{"formula": "In", "sg": "P4132, #213", "xc": "DFT (PBEsol)", "volume per atom [A^3/atom]": 26.1, "observed": "In (I4/mmm): volume 26.02 Å³/atom (diffraction)"}
{"formula": "Zn3Hg3SeS3Te2", "sg": "Cm, #8", "xc": "DFT (r2SCAN)", "volume per atom [A^3/atom]": 26.2}
{"formula": "La8Sb4AsS3", "sg": "C2/m", "xc": "DFT (r2SCAN)", "volume per atom [A^3/atom]": 31.0}
{"formula": "rutile-type ZrO2", "sg": "P42/mnm, #136", "xc": "MACE-MPA-0 (machine-learned potential)", "volume per atom [A^3/atom]": 13.3, "observed": "ZrO2 (P21/c): volume 11.72 Å³/atom (diffraction)"}
{"formula": "Pt5Co4Fe", "sg": "Pmmm, #47", "xc": "EAM (force field)", "volume per atom [A^3/atom]": 12.9}
{"formula": "PdGeS2Te", "sg": "C2/m, #12", "xc": "r2SCAN+rVV10", "volume per atom [A^3/atom]": 24.2}
{"formula": "ordered Ta0.5Nb0.5Co", "sg": "P21/m, #11", "xc": "DFT (PBEsol)", "volume per atom [A^3/atom]": 13.9}
{"formula": "Sn2VTaSe8", "sg": "P-1, #2", "xc": "r2SCAN+D3(BJ)", "volume per atom [A^3/atom]": 24.4}
{"formula": "chalcopyrite CdSiSb2", "xc": "DFT (LDA)", "volume per atom [A^3/atom]": 29.3}
{"formula": "Pd3Cu5Co", "sg": "Imm2, #44", "xc": "DFT (PBEsol)", "volume per atom [A^3/atom]": 12.5}
{"formula": "In3Se2S2", "sg": "C2/m, #12", "xc": "DFT (r2SCAN)", "volume per atom [A^3/atom]": 24.0}
{"formula": "Ni3PdPt2Fe2", "sg": "C2/m, #12", "xc": "DFT (PBEsol)", "volume per atom [A^3/atom]": 12.6}
{"formula": "Sn3AsTe2", "sg": "I4/mmm, #139", "xc": "DFT (PBEsol)", "volume per atom [A^3/atom]": 28.3}
{"formula": "4H-Ag", "sg": "P63/mmc, #194", "xc": "DFT (r2SCAN)", "volume per atom [A^3/atom]": 17.3, "observed": "volume 18.04 Å³/atom (diffraction)"}
{"formula": "UO2F2", "sg": "R-3m, #166", "xc": "r2SCAN+rVV10+SOC", "volume per atom [A^3/atom]": 15.3, "observed": "volume 16.03 Å³/atom (diffraction)"}
{"formula": "FeCaO3", "sg": "Pnma, #62", "xc": "DFT (r2SCAN)", "volume per atom [A^3/atom]": 10.5}
{"formula": "SnPd2SrAs", "sg": "Fmm2, #42", "xc": "DFT (r2SCAN)", "volume per atom [A^3/atom]": 21.8}
{"formula": "Rh5SrP2", "sg": "Immm, #71", "xc": "PET-OMat-S (machine-learned potential)", "volume per atom [A^3/atom]": 16.1}
{"formula": "W2NbS3Te2Se", "sg": "Cm, #8", "xc": "r2SCAN+D3(BJ)", "volume per atom [A^3/atom]": 21.5}
{"formula": "CuPt5PdCo4Fe", "sg": "Pm, #6", "xc": "hybrid DFT (HSE06)", "remark": "doubtful: the cell isn't fully relaxed", "volume per atom [A^3/atom]": 14.1}
{"formula": "Bi2CoSc4Zr2", "sg": "Amm2, #38", "xc": "hybrid DFT (HSE06)", "volume per atom [A^3/atom]": 22.1}
{"formula": "Pd2Co8Fe3", "sg": "C2/m, #12", "xc": "EAM (force field)", "volume per atom [A^3/atom]": 11.9}
{"formula": "CuAuK4P2", "sg": "C2/m, #12", "xc": "MACE-MPA-0 (machine-learned potential)", "volume per atom [A^3/atom]": 27.1}
{"formula": "V8O", "sg": "P42/mnm, #136", "xc": "r2SCAN+D3(BJ)", "volume per atom [A^3/atom]": 12.2}